When FeCo4Zn5 (P4/mmm) is calculated with SevenNet-l3i5 (machine-learned potential) (remark: doubtful: it relaxed to a cell whose proportions differ from the given one's by over 8%), the lowest zone-center optical phonon frequency (negative if imaginary) is 54.78 cm⁻¹.

When ErAuAg (I4mm) is calculated with GGA-PBEsol, the crystallographic density D_x is 12.88 g cm⁻³, the mean NN distance is 2.957 Å, the unit-cell edge length a is 3.668 Å, the lattice parameter c is 9.049 Å and the avg. NN distance at the Er site (10 neighbors) is 3.008 Å.

Experiment gives unstrained TaC (Fm-3m) a volume of 11.04 Å³/atom (diffraction). When rock-salt TaC (Fm-3m) (-0.8% strain applied along the [110] axis) is calculated with BLYP, the atomic volume is 11.6 Å^3/atom.

We ran GGA-PBEsol on LaCdIn2Al4 (P4/mmm) (-1.5% uniaxial strain along [110]) and found that its calculated band gap E_g is 0.00 eV.

When CoNi4 (I4/mmm) is calculated with GGA-PBEsol, the lowest zone-center optical phonon frequency (negative if imaginary) is 134.8 cm⁻¹.

We ran HSE06 hybrid DFT on RhCoNi2Pt2 (P1) (on the lattice of RhCoNi2Ag2) and found that its DOS near E_F (about ±0.2 eV) is 0.408 states/eV per atom, its spin polarization near the Fermi level is -38.35 % and its maximum local spin moment is 2.340 μB.

When Sr2IrAl2 (C2/m) (in the Sr2IrGa2 lattice) is calculated with r2SCAN+D3(BJ)-ATM+SOC, the DOS near E_F (about ±0.2 eV) is 0.609 states/eV per atom.

We ran PBEsol+SOC on Li4PtO4 (I4/m) and found that its DOS near E_F (about ±0.2 eV) is 0.522 states/eV per atom.

In experiments on C6H10Cl4N4Pt (P-1) at ambient pressure, the volume is 12.15 Å³/atom (293 K, diffraction). When C6H10Cl4N4Pt (P-1) (pressurized to 3 GPa) is calculated with r2SCAN+D3(BJ)-ATM, the atomic volume is 10.8 Å^3/atom.

We ran OFR2 on MnFeGe (P63/mmc) (at 3 GPa) and found that its DOS near E_F (about ±0.2 eV) is 0.593 states/eV per atom, its spin polarization near the Fermi level is -2.41 % and its maximum local spin moment is 2.480 μB.

When Sr3LiPd3 (Cmcm) is calculated with HSE06 hybrid DFT, the DOS near E_F (about ±0.4 eV) is 0.351 states/eV per atom.

We ran MGGAC on Ir3In4 (R-3m) and found that its DOS near E_F (about ±0.2 eV) is 0.450 states/eV per atom.